{"compound": "rhombohedral Bi1 H6 Na1", "space_group": "R-3, rhombohedral", "system": "neutral Bi antisite on the Na site, under -1.5% of biaxial strain in the (0001) plane, 32-atom cell, from the pure elements", "method": "PBE", "remark": "doubtful", "E_form [eV]": 0.73}
{"compound": "monoclinic ordered Zr0.25Ti0.75Si0.75Ge0.25", "space_group": "Pm, monoclinic", "system": "Sb-for-Si substitution (site 2 of 3), under +2.4% of biaxial strain in the (001) plane (on the ordered crystal's own axes), 16.7% Sb", "method": "r2SCAN", "density of states N(E) averaged over approximately E_F ± 0.4 eV [states/eV per atom]": 0.506}
{"compound": "Li2HfF6", "space_group": "P-31m", "system": "(10-10) surface, 4.3 Å film", "method": "PBEsol", "E_surf [J m-2]": 0.30}
{"compound": "orthorhombic Ge1 Si1 W1", "space_group": "Cmcm, orthorhombic", "system": "(010) slab, 12.1 Å film", "method": "r2SCAN", "computed bandgap energy [eV]": 0.00}
{"compound": "tetragonal Ag1 Co1 Cu2", "space_group": "P4/mmm, tetragonal", "system": "(110) slab, 5.7 Å film", "method": "PBE", "computed bandgap energy [eV]": 0.00}
{"compound": "trigonal Cd3 S4 Se2 Zn3", "space_group": "P3m1, trigonal", "method": "PBE", "cell volume per atom [Å³ per atom]": 24.2}
{"compound": "hexagonal In1 Se2 Ta1", "space_group": "P-6m2, hexagonal", "system": "(11-20) slab, 10.2 Å film", "method": "PBE", "remark": "doubtful: it includes the strain energy of another functional's geometry", "E_surf [J m-2]": 0.75}
{"compound": "CoMnN2", "space_group": "R3m", "system": "(11-20) surface, 8.9 Å film", "method": "PBEsol", "remark": "doubtful", "density of states N(E) averaged over approximately E_F ± 0.2 eV [states/eV per atom]": 0.577}
{"compound": "triclinic ordered Sn0.5Ge0.5P2O7", "space_group": "P1, triclinic", "system": "Si-for-P substitution (site 3 of 4), 25% Si", "method": "revPBE", "total spin moment m_s of the cell [μB]": 1, "maximum local spin moment [μB]": 0.286}
{"compound": "Mo3Se2S4", "system": "neutral Se vacancy in a sheet, 36-atom cell", "method": "PBE", "remark": "doubtful", "valence band maximum below the vacuum level [eV]": 5.57}
{"compound": "trigonal ordered Ge0.75Si0.25", "space_group": "P3m1, trigonal", "system": "neutral Ge antisite on the Si site, 36-atom cell, Ge-rich", "method": "MACE-MPA-0 (machine-learned potential)", "E_form [eV]": -0.02}
{"compound": "PtPdSi", "space_group": "I-4m2", "system": "under +3% of biaxial strain in the (001) plane", "method": "PBEsol", "lattice parameter a [Å]": 4.125, "unit-cell edge length c [Å]": 5.499}
{"compound": "MoCo2B4", "space_group": "Immm", "method": "PBEsol", "ΔE_f [eV atom⁻¹]": -0.48}
{"compound": "2H delafossite copper(I) aluminate", "system": "neutral O vacancy, under -2.4% of biaxial strain in the (0001) plane, 32-atom cell", "method": "r2SCAN", "computed maximum gap around the Fermi energy [eV]": 2.003, "computed occupied-unoccupied gap [eV]": 2.003}
{"compound": "half-Heusler lanthanum platinum bismuthide", "measured": "a = 6.83 Å", "method": "PBE", "lattice parameter a [Å]": 6.969}
{"compound": "monoclinic Mg2 O8 Sn3", "space_group": "C2/m, monoclinic", "system": "(100) slab, 9.9 Å film", "method": "PBEsol", "CBM depth below vacuum [eV]": 3.88}
{"compound": "Al3 B1 N4", "system": "nanosheet", "method": "PBE+D3(BJ)", "valence band maximum below the vacuum level [eV]": 5.35}
{"compound": "Zr2N", "space_group": "P42/mnm", "system": "neutral O interstitial, 24-atom cell", "method": "LDA", "density of states N(E) averaged over approximately E_F ± 0.4 eV [states/eV per atom]": 0.497}
{"compound": "LiPd2Sn", "space_group": "Fm-3m", "system": "Fe substituting for Pd, 1 in 16", "method": "r2SCAN", "density of states N(E) averaged over approximately E_F ± 0.4 eV [states/eV per atom]": 0.394, "spin polarization near the Fermi level [%]": -5.18, "total spin moment m_s of the cell [μB]": 1.97, "maximum local spin moment [μB]": 2.574}
{"compound": "monoclinic ordered Pt2Ge0.5Si0.5", "space_group": "C2/m, monoclinic", "method": "PBEsol", "cell volume per atom [Å³ per atom]": 15.9}
{"compound": "PdAuIn4Sb4", "space_group": "C222", "method": "MACE-MPA-0 (machine-learned potential)", "cell volume per atom [Å³ per atom]": 25.9}
{"compound": "HfSn2S4Se2", "system": "neutral Sn vacancy (next to 3 S and 3 Se) in a sheet, 27-atom cell, from the pure elements", "method": "PBE", "E_form [eV]": 2.31}
{"compound": "trigonal ordered MoS1.5Se0.5", "space_group": "P3m1, trigonal", "system": "neutral native S interstitial, 24-atom cell", "method": "PBE+D3(BJ)", "largest displacement magnitude among host-lattice atoms [Å]": 1.502}
{"compound": "rhombohedral Bi1 O6 Sc3", "space_group": "R3, rhombohedral", "system": "neutral Sc vacancy (site 1 of 3), 40-atom cell", "method": "PW91", "computed maximum gap around the Fermi energy [eV]": 2.051, "computed occupied-unoccupied gap [eV]": 0.000}
{"compound": "hexagonal Al5 Cr1", "space_group": "P6_322, hexagonal", "system": "Mn-for-Cr substitution, 1 in 6", "method": "PBE", "remark": "doubtful", "total spin moment m_s of the cell [μB]": 0.285, "maximum local spin moment [μB]": 0.353}
{"compound": "GeBiSbTe4", "space_group": "R3m", "measured": "GeBiSbTe4 (trigonal, R-3m): band gap = 0.2 eV", "method": "LDA", "computed lowest direct bandgap [eV]": 0.271}
{"compound": "HfC", "space_group": "I4/mmm", "system": "P substituting for C, under -0.8% of biaxial strain in the (001) plane, 1 in 16", "method": "revPBE", "density of states N(E) averaged over approximately E_F ± 0.4 eV [states/eV per atom]": 0.150}
{"compound": "sinoite (disilicon dinitride oxide)", "system": "neutral O vacancy, 30-atom cell, from the pure elements", "method": "PBE", "remark": "doubtful", "E_form [eV]": 5.49}
{"compound": "BaTaSbO6", "space_group": "P312", "system": "(11-20) surface, 8.1 Å film", "method": "HSE06@PBE", "computed lowest direct bandgap [eV]": 4.178}
{"compound": "rhombohedral Br1 I1 Ni1", "space_group": "R3m, rhombohedral", "system": "neutral Ni vacancy, 24-atom cell, from the pure elements", "method": "LDA", "remark": "doubtful: it includes the strain energy of another functional's geometry", "E_form [eV]": 0.28}
{"compound": "trigonal ordered Cd0.5Hg0.5Te", "space_group": "P3m1, trigonal", "system": "(11-20) slab, 9.4 Å film", "method": "PW91", "CBM depth below vacuum [eV]": 3.99}
{"compound": "tetragonal ordered CdTe0.5S0.5", "space_group": "P-4m2, tetragonal", "method": "PBE", "polycrystalline shear wave velocity [km s⁻¹]": 1.675, "Θ_D (elastic) [K]": 178.6}